Simulation summary

r2SCAN meta-GGA run on TaO(PO4) [P4/n] finished: largest eigenvalue of κ_lat (r2SCAN, phonon BTE, T = 300 K) = 12.74 W/m·K
HSE06 hybrid DFT run on hexagonal barium germanate [P6_3cm, hexagonal] finished: enthalpy of formation = -2.24 eV per atom
AMSET without the carriers' screening of phonons (r²SCAN's bands fitted to HSE06's, with spin-orbit coupling) run on orthorhombic ThSnNSeI [Pmmn, orthorhombic], temperature: 600, bands: hse06, carriers: holes, doping: 19 finished: μ_p at 600 K from AMSET = 43 cm²/Vs, hole mobility μ_h at 600 K along the second-highest-mobility axis (AMSET) = 59 cm²/Vs, relative contribution of polar optical phonons to hole scattering in the pure crystal at 600 K = 97 %, inverse hole lifetime due to polar phonons in the impurity-free crystal at 600 K = 224.9 per ps, hole drift mobility μ computed using AMSET at a carrier density of 10¹⁹ cm⁻³ and 600 K = 41 cm²/Vs, AMSET-predicted p-type electrical conductivity at a carrier density of 10¹⁹ cm⁻³ and T = 600 K = 66 S/cm
r²SCAN+rVV10 run on monoclinic strontium selenite [P2_1/m, monoclinic] finished: magnetic moment = 0.00 μB/atom
r2SCAN meta-GGA run on tetragonal Be2SeS [I-42d, tetragonal] finished: calculated density = 3.40 g/cm^3, energy relative to the most stable decomposition products = 10 meV/atom, E_coh = 4.34 eV per atom
r²SCAN+U run on monoclinic manganese(II) carbonate [P2/c, monoclinic] finished: calculated density = 3.56 g/cm^3, energy relative to the most stable decomposition products = 35 meV/atom; vs experiment: MnCO3 (rhodochrosite, R-3c): density 3.6 g/cm³
Boltzmann equation in r²SCAN run on rhombohedral TmCuO2 [R-3m, rhombohedral], temperature: 300 finished: r2SCAN Boltzmann-equation mean phonon linewidth relative to frequency at 300 K = 1.44 %, fractional contribution of intermode tunnelling to κ_ph at T = 300 K from the phonon Boltzmann equation in r2SCAN = 0.48 %
phonons at Γ and the response to a field (r²SCAN) run on wurtzite gallium(III) nitride finished: relative permittivity ε_r (static, AMSET input) = 9.9, effective polar optical phonon energy ħω_po = 91 meV
HSE06 hybrid DFT run on monoclinic LiZnSi3N5 [P2_1, monoclinic] finished: calculated band gap E_g = 5.01 eV
r2SCAN meta-GGA run on orthorhombic TaReB [Ima2, orthorhombic] finished: enthalpy of formation = -0.49 eV per atom
r2SCAN meta-GGA run on monoclinic Al4Ge3O12(100) slab [C2/m, monoclinic] finished: surface energy per unit area = 1.34 J m⁻²
DFT (PBEsol) run on MgIrH2 [P4/mmm] finished: compression modulus = 145 GPa
r²SCAN+rVV10 run on cubic aluminum antimonide [F-43m, cubic], temperature: 300 finished: lattice contribution to the c-axis thermal conductivity at 300 K from Boltzmann transport theory at the r2SCAN level = 56.38 W/m·K; vs experiment: thermal conductivity 56 W/(m K) (zincblende, polycrystal, 300 K, large grain)
r²SCAN+rVV10 run on BiInSe2 [R-3m] finished: shear elastic modulus = 23 GPa, elastic modulus (E) = 59 GPa
HSE06, on the structure from PBE0 run on GdAu3O6 [P-3] finished: electronic contribution to the relative permittivity at the HSE06 level = 5.46
HSE06+D3 run on rhombohedral CdZnS2 [R3m, rhombohedral] finished: calculated smallest valence-to-conduction band separation at the same k-point = 2.52 eV, calculated density = 4.61 g/cm^3, energy relative to the most stable decomposition products = 31 meV/atom
linear response in r²SCAN run on β-RhBi2 finished: electron-phonon coupling constant = 0.16
r2SCAN meta-GGA run on cubic elemental mercury(110) slab [Im-3m, cubic] finished: WF = 4.30 eV; vs experiment: Hg (solid): work function 4.49 eV (bulk, stated for liquid or solid)
r²SCAN+rVV10 run on rhombohedral SrThAs2 [R-3m, rhombohedral], temperature: 300, grain: 50 finished: lattice contribution to the c-axis thermal conductivity at 300 K from Boltzmann transport theory at the r2SCAN level = 6.07 W/m·K, κ_L/κ_L,bulk for 50 nm grains at 300 K (r2SCAN+vdW) = 52 %
r2SCAN meta-GGA run on monoclinic zirconium titanate [P2/c, monoclinic] finished: calculated density = 4.37 g/cm^3, energy relative to the most stable decomposition products = 50 meV/atom, E_coh = 7.11 eV per atom; vs experiment: ZrTiO4 (orthorhombic, Pbcn): density 5.15 g/cm³ (theoretical density from unit cell)
r2SCAN meta-GGA run on cubic Sr2TiWO6 [Fm-3m, cubic] finished: optical transmission window width above the lowest-energy plasmon = 1.07 eV, energy width of the hyperbolic regime = 0.00 eV, CIE 1976 a,b chroma = 80, CIE L* = 55, a* (CIE 1976 L*a*b*) = 56, b* color value (+ yellow, − blue) = 58
r2SCAN meta-GGA run on Al2O [Fm-3m] finished: magnetic moment = 0.34 μB/atom
r²SCAN+rVV10, with independent particles run on CdGa2SnSb4 [I-4] finished: film k at 365 nm = 2.69, 365 nm refractive index (RI) of the film = 3.71
r²SCAN+rVV10 run on monoclinic NaSbSe2 [C2/c, monoclinic] finished: calculated smallest valence-to-conduction band separation at the same k-point = 0.63 eV; vs experiment: NaSbSe2 (Fm-3m): band gap 1.3 eV (298 K, approximate)
r²SCAN+rVV10 run on Pb4Bi3 [I-43d], (310) surface finished: surface energy per unit area = 0.47 J m⁻²
r2SCAN meta-GGA run on FeNi7 [Fm-3m] finished: highest magnetic moment on any atom = 3.13 μB, μ_0M_s = 1.09 T, absolute spin polarisation at the Fermi level = 67 %, energy change from FM to the most stable non-FM ordering = 61 meV per magnetic atom
HSE06 hybrid DFT run on BaSr2TiO5 [P4/ncc] finished: calculated smallest valence-to-conduction band separation at the same k-point = 4.42 eV
r²SCAN+rVV10 run on rhombohedral Zn3InPSe3 [R3m, rhombohedral], temperature: 300 finished: largest eigenvalue of κ_lat (r2SCAN, phonon BTE, T = 300 K) = 14.55 W/m·K, isotopically pure average lattice thermal conductivity at 300 K (r2SCAN, BTE) = 14.20 W/m·K, four-phonon (4ph) share of scattering among the phonons responsible for heat transport at 300 K from the Peierls–Boltzmann equation in r2SCAN = 17.1 %, phonon mean free path at 50% cumulative lattice thermal conductivity at 300 K (BTE, r2SCAN) = 120.8 nm, r2SCAN phonon thermal conductivity in the a direction at 300 K from Boltzmann transport theory = 14.55 W/m·K, b-axis κ_l at T = 300 K obtained by solving the BTE with the r²SCAN functional = 14.55 W/m·K
r²SCAN+rVV10 run on Ga2O2NCl5 [P-1], (1-11) surface finished: surface energy per unit area = 0.11 J m⁻²
r²SCAN+U run on monoclinic magnesium dimolybdate [P2_1/c, monoclinic] finished: V/N = 15.8 Å³ per atom; vs experiment: volume 15.68 Å³/atom (diffraction)
DFT (PBEsol) run on cubic Li2AuSn [F-43m, cubic] finished: shear elastic modulus = 27 GPa, elastic modulus (E) = 72 GPa
a learned potential, at 300 K with vibrations, on a structure that the potential relaxed and DFT didn't run on MgMnNi4Ge2 [Fd-3m] finished: V(300 K) from an ML potential including phonons = 12.46 Å³ per atom